Calculated properties

| Compound | Space group | Case | Method | Remark | Result | experiment |
|---|---|---|---|---|---|---|
| AuCu3Sn2Bi2 | P3m1 | neutral Sn on the Au site, supercell of 32 atoms | r²SCAN+rVV10 | - | density of states within about 0.4 eV of the Fermi energy 0.364 states/eV per atom | - |
| Hf4InN | P2/m | - | vdW-DF-cx | doubtful: the average over energy may be far from the value at the Fermi level itself, and can even change the other way | density of states within about 0.4 eV of the Fermi energy 0.619 states/eV per atom | - |
| MoSi2-type Au2Al | - | Sb substitutional on Al, site fraction 1/9 | HSE06 | - | density of states within about 0.4 eV of the Fermi energy 0.230 states/eV per atom | - |
| Heusler NbCo2Al | - | - | PBEsol | - | density of states within about 0.4 eV of the Fermi energy 0.508 states/eV per atom; highest spin magnetic moment among all atomic sites 1.014 Bohr magnetons | ordered moment 0.67 μB (for Co) |
| rocksalt scandium monoselenide | - | Na substitutional on Sc, site fraction 1/16 | r²SCAN+SOC | - | density of states within about 0.4 eV of the Fermi energy 0.571 states/eV per atom | - |
| LaYGa2Al2 | P-3m1 | - | AM05 | - | density of states within about 0.4 eV of the Fermi energy 0.578 states/eV per atom | - |
| IrPt6Ag | P4/mmm | - | HSE06 | - | density of states within about 0.4 eV of the Fermi energy 0.860 states/eV per atom | - |
| Zr3Pd5 | P4/mmm | - | r²SCAN+SOC | - | density of states within about 0.4 eV of the Fermi energy 0.551 states/eV per atom | - |